Simulation summary

Compound, Space group, System, lab value, Functional, Result
Co₈SiGe₃, No. 187, at 2.5 GPa, -, r2SCAN meta-GGA, V/N 11 Å³/atom
NbIr₆Ge₆, No. 191, -, -, MACE-MPA-0 (machine-learned potential), V/N 16 Å³/atom
Nb2Ti3N5, I4/mmm, -, -, rSCAN, DOS within ~0.2 eV of E_F 0.439 states/eV per atom
ScAlO₃, No. 161, at 2 GPa, "ScAlO3 (Pnma) at ambient pressure: volume = 9.30 Å³/atom (283 K, diffraction)", AM05, V/N 10 Å³/atom
In₈PAs₇, No. 121, +1.5% biaxial strain in the (110) plane, -, GFN1-xTB (tight binding), strain energy E_s 2.886 meV/atom; mean in-plane stress σ_∥ (positive = tensile) 1.142 GPa
Fe₂Ni₂N, No. 123, +1.2% biaxial strain in the (001) plane, -, DFT (PBE), a 3.799 Å; c-axis lattice parameter 3.770 Å; mass density 7.420 g/cc; mean NN distance 2.049 Å; minimum distance from Fe to its nearest neighbors 1.885 Å; longest Fe–X distance (X = first-shell neighbor) 2.686 Å
AlBAs₂, No. 8, +0.5% biaxial strain in the (001) plane, -, DFT (PBEsol), a 14.73 Å; cell length b 3.459 Å; c-axis lattice parameter 10.73 Å; mass density 4.119 g/cc; mean NN distance 2.146 Å; minimum distance from As to its nearest neighbors 1.963 Å
TiCoNi₂Si₄, No. 6, -, -, PET-OMat-S (machine-learned potential), formation energy per atom -0.4 eV atom⁻¹